{"formula": "Sr3GaO", "sg": "Pm-3m", "xc": "hybrid DFT (HSE06)", "lowest zone-center optical phonon frequency (negative if imaginary) [1/cm]": 79.02}
{"formula": "Ta2CrMnCo2", "sg": "C2/m", "xc": "DFT (r2SCAN)", "remark": "doubtful: the cells may be in different spin or electronic states, so their differences needn't come from the stated change", "mean atomic volume [Å³/atom]": 13}
{"formula": "Mn2CoGe", "sg": "F-43m", "xc": "MACE-MPA-0 (machine-learned potential)", "lowest zone-center optical phonon frequency (negative if imaginary) [1/cm]": 206.9}
{"formula": "anti-rutile Ti2N", "case": "-3% biaxial strain in the (110) plane", "xc": "MACE-MPA-0 (machine-learned potential)", "remark": "without LO-TO splitting", "ω_max(Γ) [1/cm]": 644}
{"formula": "Ru2Ga3", "sg": "I4/mmm", "xc": "r2SCAN+D3(BJ)", "electronic DOS in a window of about ±0.2 eV centered on the Fermi energy [states/eV per atom]": 0.376}
{"formula": "CuAgHgSnS4", "sg": "I-4", "case": "+2.25% biaxial strain in the (001) plane", "xc": "BEEF-vdW", "calculated bandgap energy [eV]": 0.0}
{"formula": "BaRhGa", "sg": "P4/nmm", "xc": "hybrid DFT (HSE06)", "ΔE_f [eV atom⁻¹]": -0.7}
{"formula": "GdCuO2", "sg": "P6_3/mmc", "xc": "rigid-ion Morse (force field)", "remark": "doubtful: it relaxed to a cell whose proportions differ from the given one's by over 8%; without LO-TO splitting", "ω_max(Γ) [1/cm]": 776}
{"formula": "RbMgBi", "sg": "P4/nmm", "case": "-2.25% biaxial strain in the (110) plane, other dimensions held", "xc": "TPSS", "strain-induced change in total energy [meV/atom]": 5.377, "average in-plane stress (tensile positive) [GPa]": -1.105}
{"formula": "SbAlB2P4", "sg": "Pm", "xc": "DFT (PBEsol)", "mean atomic volume [Å³/atom]": 16}
{"formula": "Co2PtNiAl2", "sg": "P4mm", "xc": "HSEsol", "remark": "doubtful: the cell isn't fully relaxed", "mean atomic volume [Å³/atom]": 12}
{"formula": "Hg4ZnS5", "sg": "I-4m2", "case": "+0.5% uniaxial strain along [100]", "xc": "PET-OMAD-S (machine-learned potential)", "lowest zone-center optical phonon frequency (negative if imaginary) [1/cm]": 14.88}
{"formula": "epsilon-MoO3", "case": "-0.75% uniaxial strain along [001]", "xc": "rVV10", "mean atomic volume [Å³/atom]": 13, "measured": "unstrained MoO3 (Pnma): volume = 12.69 Å³/atom (diffraction)"}
{"formula": "TiRh4Zn2Al", "sg": "P4/mmm", "xc": "DFT (r2SCAN)", "electronic DOS in a window of about ±0.2 eV centered on the Fermi energy [states/eV per atom]": 0.209}
{"formula": "CaSc2ZrO6", "sg": "R3", "case": "at 5 GPa", "xc": "DFT (PBEsol)", "static relative permittivity": 17}
{"formula": "Pt3Se4Te2", "sg": "P3m1", "xc": "HSE06+D3(BJ)", "mean atomic volume [Å³/atom]": 20}